First-principles data

LDA gives ZnSiN2 in P3m1 (at 1.5 GPa) a V/N of 10 Å^3/atom.
PET-OMAD-S (machine-learned potential) predicts that MgHg<sub>2</sub>Te<sub>3</sub> in I-4m2 has a V/N of 34 Å^3/atom.
RPBE predicts that AlCu3 in Pmmm has a V/N of 13 Å^3/atom.
PBEsol predicts that fluorite-type AuGa<sub>2</sub> has a V/N of 19 Å^3/atom. Measurements on it find a volume of 18.57 Å³/atom (diffraction).